Crystal & Symmetry & System & Theory & Remark & Result & measured \\
\hline
Cd2Zn2S3Se & Amm2 & - & PBEsol & - & calculated largest energy gap near the Fermi level 0.986 eV; calculated energy of the lowest unoccupied state relative to the highest occupied state 0.986 eV & - \\
Ta2NbB6 & P-31m & neutral B vacancy, 27-atom cell, from the pure elements & rMS-RPBEl & - & E$_{form}$ -0.03 eV & - \\
trigonal Ga$_3$BN$_2$P$_2$ & P3m1, #156 & neutral point defect Va$_{Ga}$ (site 2 of 3), 32 atoms/cell & r2SCAN & doubtful: the result may have an error that comes from the set-up or the analysis & average outward relaxation of the first-neighbor shell around the defect 0.069 Å & - \\
orthorhombic BaZnSn$_2$ & Cmcm, #63 & (001) facet, 9.5 Å thin film & HSE12s & - & calculated VBM–CBM gap 0.00 eV & - \\
rhombohedral Hf$_2$CSn & R3m, #160 & (11-20) facet, 8.2 Å thin film & r2SCAN & - & average distance from each atom to its closest neighbor 2.376 Å; slab thickness d between the centres of the outermost atoms 6.732 Å; shortest interatomic distance 2.112 Å & - \\
ramsdellite-type titanium(IV) oxide & - & (100) facet, 9.4 Å thin film & MACE-MPA-0 (machine-learned potential) & - & γ$_{surf}$ 0.33 J/m^2 & TiO2 (rutile, P42/mnm): mean surface energy = 2.2 J/m² (surface enthalpy) \\
orthorhombic Zr$_2$Co$_2$Sn & Cmmm, #65 & - & PBEsol & - & volume per atom 17.0 Å3/atom & - \\
orthorhombic GaAl$_3$BAs$_5$ & Imm2, #44 & - & PET-MAD-S 1.6 (machine-learned potential) & - & lowest zone-center optical phonon frequency (negative if imaginary) 70.61 cm⁻¹ & - \\
CoPd3 & I4/mmm & (100) surface, 7.6 Å film & PBEsol & - & density of states N(E) averaged over approximately E$_F$ ± 0.2 eV 1.438 states/eV per atom; spin polarization ratio near the Fermi energy -70.46 %; maximum local spin moment 2.201 μB & - \\
Mg3Pd & P63/mmc & - & SevenNet-0 (machine-learned potential) & - & volume per atom 19.7 Å3/atom & Mg3Pd (P63cm): volume = 19.39 Å³/atom (293 K, diffraction) \\
monoclinic V$_{10}$Mo & C2/m, #12 & (100) facet, 15.9 Å thin film & r2SCAN-L & doubtful: it includes the strain energy of another functional's geometry & γ$_{surf}$ 2.79 J/m^2 & - \\
tetragonal CaMgSi$_2$P$_4$ & I-4, #82 & - & PBEsol & without LO-TO splitting & top zone-centre optical mode 512 cm⁻¹ & - \\